PdGe$_{2}$ (space group Cmce), +3% uniaxial strain along [001] by PBEsol => volume 17 Å³ per atom
Zr$_{4}$Co$_{7}$Ge$_{6}$ (space group Im$\bar{3}$m) by MACE-MPA-0 (machine-learned potential) => volume 15 Å³ per atom
body-centered cubic Ag$_{3}$PO$_{4}$, +0.8% uniaxial strain along [001] by PBEsol => volume 13 Å³ per atom; vs expt.: unstrained Ag3PO4 (P-43n): volume = 13.68 Å³/atom (diffraction)
Bi$_{5}$GeS$_{5}$ (space group C2/m) by PBEsol => volume 26 Å³ per atom
TiVPd4 (space group C2/m) by MACE-MPA-0 (machine-learned potential) => volume 15 Å³ per atom
IrCo$_{4}$Ag (space group P3m1) by PBEsol => volume 12 Å³ per atom
Sr2Ti2Sb2OF2 (space group I4/mmm), +1% biaxial strain in the (001) plane by r2SCAN => volume 20 Å³ per atom
NbCo$_{5}$ (space group Cmmm), spins ferromagnetic by PBEsol => volume 11 Å³ per atom
CdZnSSe (space group R3m) by LDA => volume 23 Å³ per atom
MnZnGa$_{4}$O$_{8}$ (space group F$\bar{4}$3m), +1% biaxial strain in the (111) plane by MACE-MPA-0 (machine-learned potential) => volume 11 Å³ per atom
Zn3HgSe4 (space group Cm) by PBEsol => volume 24 Å³ per atom
Cu$_{2}$CdGeSe$_{2}$Te$_{2}$ (space group C2), -0.8% biaxial strain in the (010) plane by PBEsol => volume 25 Å³ per atom
Cu2HgPbS2Se2 (space group Fmm2) by PBEsol => volume 23 Å³ per atom
sellaite (MgF$_{2}$), -1% biaxial strain in the (001) plane by r2SCAN => volume 11 Å³ per atom; vs expt.: unstrained MgF2 (P42/mnm): volume = 10.73 Å³/atom (diffraction)
In$_{4}$BPAs$_{4}$ (space group Imm2) by r2SCAN => volume 24 Å³ per atom
SnWS4 (space group Pmma) by PET-OMat-S (machine-learned potential) (remark: doubtful: the cells may differ in a second way, such as a distortion that only some of them made, so their differences needn't come from the stated change) => volume 22 Å³ per atom
Co$_{2}$PtAl$_{3}$ (space group P4/mmm) by HSE06 => volume 12 Å³ per atom
ordered CdTe$_{0.75}$Se$_{0.25}$ (space group P$\bar{4}$3m) by bond-order (force field) => volume 32 Å³ per atom
C$_{13}$H$_{12}$N$_{2}$O$_{2}$ (space group P$\bar{1}$), +2.4% biaxial strain in the (001) plane by r2SCAN+D3(BJ) => volume 10 Å³ per atom; vs expt.: unstrained C13H12N2O2 (P-1): volume = 10.06 Å³/atom (298 K, diffraction)
ordered HfSe$_{1.75}$Te$_{0.25}$ (space group P3m1), -4.5% biaxial strain in the (0001) plane by rVV10 => volume 25 Å³ per atom
BaZn$_{2}$Si (space group P6$_{3}$/mmc) by r2SCAN (remark: doubtful) => volume 24 Å³ per atom
C7H8S (space group P21) by r2SCAN+D3(BJ) => volume 10 Å³ per atom
YFe2Al2 (space group I4/mmm) by MACE-MPA-0 (machine-learned potential) => volume 17 Å³ per atom
HfZrSn$_{2}$S$_{8}$ (space group P2/m) by r2SCAN+D3(BJ) => volume 23 Å³ per atom